Computed values

Bi3SbTe6 (space group R3m, No. 160); HSE06; volume per atom: 35.8 Å^3/atom
SrZnO2 (space group Pnma, No. 62); r²SCAN+rVV10; volume per atom: 13.6 Å^3/atom; vs experiment: volume = 13.90 Å³/atom (diffraction)